Calculations on Li$_2$SrO$_2$ [Pnma] with hybrid DFT (HSE06) yield a theoretical least direct gap of 5.75 eV.
Calculations on Pb2Cd(PO4)2 [C2/c] with r2SCAN+rVV10 yield a theoretical least direct gap of 4.58 eV.
Calculations on orthorhombic GeS [Pnma] with hybrid DFT (HSE06) yield a theoretical least direct gap of 1.70 eV. In experiments on it, the smallest direct gap is 1.7 eV (single crystal, 20 K, photoreflectance).
Calculations on Na$_2$Cu$_4$S$_3$ [C2/m] with hybrid DFT (HSE06) yield a theoretical least direct gap of 0.78 eV.
Calculations on In$_2$SiSe$_3$ [P$\bar{1}$] with hybrid DFT (HSE06) yield a theoretical least direct gap of 0.95 eV.
Calculations on CaTiCl$_6$ [R$\bar{3}$] with hybrid DFT (HSE06) yield a theoretical least direct gap of 3.33 eV.
Calculations on Sm3CF5 [R3m] with DFT (r2SCAN) (remark: 4f levels left out) yield a theoretical least direct gap of 1.65 eV.
With hybrid DFT (HSE06), we obtain for CaTiBr$_6$ [C2] a theoretical least direct gap of 2.64 eV.
With hybrid DFT (HSE06), we obtain for Ba$_2$Bi$_2$O$_5$ [P2$_1$/c] a theoretical least direct gap of 2.96 eV.
Calculations on BaAsO2I [Cmcm] with hybrid DFT (HSE06) yield a theoretical least direct gap of 3.93 eV.
Calculations on Ca$_2$H$_2$S$_3$ [P$\bar{3}$m1] with DFT (r2SCAN) yield a theoretical least direct gap of 3.86 eV.
With DFT (r2SCAN), we obtain for BaMgH4 [Cmcm] a theoretical least direct gap of 3.13 eV.